DFT results

## TbPtGe<sub>2</sub>(109) surface (Immm, #71)
r²SCAN results
surface energy σ: 1.17 J/m²

## AgAu<sub>3</sub>In (P2<sub>1</sub>/m, #11)
r²SCAN results
net magnetization: 0.00 μB/atom

## Sr<sub>2</sub>Ta<sub>5</sub>O<sub>9</sub> (P4/mmm, #123)
the RPA on formation and cohesion (on r2SCAN's orbitals) results
RPA cohesive energy: 6.85 eV/atom
formation energy E<sub>f</sub> at the RPA level: -2.76 eV/atom

## Nb<sub>5</sub>Pd<sub>4</sub>As<sub>4</sub> (I4/m, #87)
PBEsol results
formation energy from the elements: -0.57 eV/atom

## ordered Ba<sub>0.75</sub>Sr<sub>0.25</sub>O (Amm2, #38)
diffusion Monte Carlo on cohesion (with LDA's fixed nodes) results
DMC cohesive energy: 5.02 eV/atom

## La<sub>3</sub>Mn<sub>2</sub>S<sub>6</sub>Cl (P2<sub>1</sub>, #4)
r²SCAN results
compression modulus: 44 GPa

## CaZn(CO<sub>3</sub>)<sub>2</sub> (R-3, #148)
r2SCAN+rVV10 results
net magnetization: 0.00 μB/atom

## tetragonal ZrOS (P4/nmm)
r²SCAN results
compression modulus: 179 GPa

## Sr4Pd3P (Pmm2)
r²SCAN results
modulus of rigidity (G): 22 GPa
elastic modulus: 56 GPa

## Al<sub>2</sub>GeO<sub>5</sub> (Cmcm, #63)
HSE06 results
theoretical E<sub>g</sub>: 6.02 eV

## SrCaGe (Pnma, #62)
G0W0@r2SCAN, before the exciton results
theoretical G₀W₀ quasiparticle gap (excitonic effects neglected): 1.02 eV

## Ti3GaC (Cmcm)
r²SCAN results
mass density: 5.33 g/cm3
energy above the lowest-energy combination of other phases: -41 meV/atom
cohesive energy: 5.66 eV/atom
N(E<sub>F</sub>): 0.63 per eV per atom

## MnCo<sub>6</sub>Al<sub>5</sub>(110) surface (Cmmm, #65)
r²SCAN results
surface energy σ: 2.53 J/m²

## CaZn<sub>2</sub>Sb<sub>2</sub> (P-3m1, #164)
r²SCAN results
remark: without spin-orbit coupling
theoretical E<sub>g</sub>: 0.14 eV
measured: band gap = 0.26 eV (polycrystal, thermal gap from the Seebeck maximum)

## Ti<sub>3</sub>V<sub>2</sub>Mn<sub>3</sub> (R3m, #160)
r²SCAN results
modulus of rigidity (G): 57 GPa
elastic modulus: 143 GPa

## SiN2 (Pa-3)
the RPA on the volume (on r2SCAN's orbitals) results
V<sub>0</sub> (RPA): 7.31 Å³ per atom